Computed values

We ran GGA-PBE on Li2Au3F6 in C2/m and found that its length of lattice vector a is 6.138 angstrom, its b-axis length is 5.686 angstrom, its cell parameter along the c axis is 9.423 angstrom, its mass density is 7.339 g/cm³, its average nearest-neighbor distance is 1.941 angstrom and its lattice parameter β (conventional cell) is 98.52 degrees.
Experiment gives unstrained BaZrO3 (Pm-3m) a = 4.19 Å and a density of 6.26 g/cm³ (pycnometry). We ran GGA-PBEsol on cubic BaZrO3 ([111] axis strained uniaxially by +2.4%) and found that its length of lattice vector a is 4.207 angstrom, its mass density is 6.173 g/cm³, its average nearest-neighbor distance is 2.271 angstrom, its minimum first-shell coordination distance d_min of Zr is 2.103 angstrom, its maximum distance from Zr to its first-shell neighbors is 2.103 angstrom and its average lateral strain is -0.641 %.
When ordered Cd0.25Zn0.75S0.75Se0.25 in P3m1 (at the lattice parameters of MgZn3S3Se) is calculated with GGA-PBEsol (remark: without LO-TO splitting), the highest Γ-point phonon frequency is 348 1/cm.
We ran HSE06@PBE on KCaZrTaO6 in F-43m (at 2 GPa) and found that its computed band gap is 4.63 eV.
We ran PBEsol+D3 on BaGeO3 in P2_12_12_1 (remark: doubtful: it includes the strain energy of another functional's geometry) and found that its total-energy difference E − E_Pm-3m is -68.21 meV atom⁻¹.
We ran PBE+D3(BJ) on SnSi3C4 in Pmm2 and found that its electron band mass is 0.29 m₀.
We ran GGA-PBEsol on MgAu2SnSe4 in C2/m and found that its DOS near EF (about ±0.2 eV) is 0.358 states/eV per atom.
We ran GFN1-xTB (tight binding) on ordered W0.5Mo0.5S1.25Se0.75 in P3m1 (remark: doubtful: it relaxed to a cell whose proportions differ from the given one's by over 8%) and found that its computed band gap is 0.70 eV.
We ran GGA-PBE on CuAuSn6Bi2 in C2 (remark: doubtful: it includes the strain energy of another functional's geometry) and found that its formation enthalpy is 0.05 eV/atom.
In experiments on unstrained KHg2 (α, KHg2 type, orthorhombic, Imma), the density is 7.95 g/cm³. When KHg2 in Imma (+2.4% uniaxial strain along [100]) is calculated with GGA-PBE, the mass density is 7.028 g/cm³ and the average lateral strain is -0.845 %.
In the lab, ZnTe (F-43m) shows a volume of 28.22 Å³/atom (diffraction). When ZnTe is calculated with revPBE+D3(BJ), the mean atomic volume is 27.5 Å³/atom.
When Zn3In2Te6 in P3m1 is calculated with PBEsol+D4 (remark: doubtful), the elastic constant C11 is 15.32 GPa, the elastic constant C12 is 87.10 GPa, the elastic constant C13 is 30.71 GPa, the elastic constant C33 is 79.14 GPa and the elastic constant C44 is 9.55 GPa.
When HfPt2Se6 in P-3m1 is calculated with rev-vdW-DF2, the length of lattice vector a is 3.751 angstrom, the cell parameter along the c axis is 16.51 angstrom, the mass density is 8.608 g/cm³ and the average nearest-neighbor distance is 2.579 angstrom.
When ZnGaAlO4 in Imma is calculated with GGA-PBEsol, the K0 is 194 GPa.
Experiment gives GaP (F-43m) a hole mass of 0.6 m_e (single value) and a shear modulus of 56.5 GPa. Experiment gives GaP (zincblende, F-43m) a Young's modulus of 142.9 GPa (isotropic polycrystal average). We ran GGA-PBE on wurtzite GaP in P6_3mc and found that its directionally averaged hole effective mass (harmonic mean) is 0.242 m₀, its G_Hill is 50.54 GPa, its polycrystalline Young's modulus (Hill) is 124.1 GPa, its elastic constant C11 is 149.3 GPa and its elastic constant C12 is 45.87 GPa.
As measured, SnS1.25Se0.75 (alloy, P-3m1) has an optical gap of 1.71 eV (300 K, piezoreflectance). We ran HSE06@PBE on Sn4S5Se3 in Cm and found that its computed band gap is 1.18 eV.
We ran GGA-PBEsol on Ba2ZrPbO6 in Fm-3m (+0.75% biaxial strain in the (111) plane) (remark: doubtful) and found that its directionally averaged hole effective mass (harmonic mean) is 1.261 m₀.
We ran GGA-PBEsol on ordered Na0.5Li0.5Ge in Imm2 and found that its formation enthalpy is 0.10 eV/atom.
When rock salt NiO (+1.2% (001) biaxial strain) is calculated with MACE-MPA-0 (machine-learned potential) (remark: not the ground state), the elastic strain energy is 3.275 meV atom⁻¹ and the avg. in-plane stress (+ = tension) is 4.483 GPa.
As measured, ScN (rock salt, Fm-3m) has a band gap of 1.2 eV (ARPES). When h-ScN in P63/mmc (started as wurtzite) is calculated with r2SCANh, the computed band gap is 1.47 eV.
When trigonal Se (+3% (0001) biaxial strain) is calculated with LDA (remark: doubtful: it relaxed to a cell whose proportions differ from the given one's by over 8%), the electron band mass is 0.10 m₀.
When Ti3Mo3SiGe2 in P-62m is calculated with GGA-PBE, the N(EF) is 0.869 states/eV per atom.
Experimentally, NaCl (Fm-3m) has a band gap of 8.5 eV (NaCl structure, approximate value). We ran GW (G0W0@PBE) on NaCl and found that its computed band gap is 7.88 eV.
We ran HSE06@PBE on Mg2ZnO3 in P-3m1 and found that its computed band gap is 5.00 eV.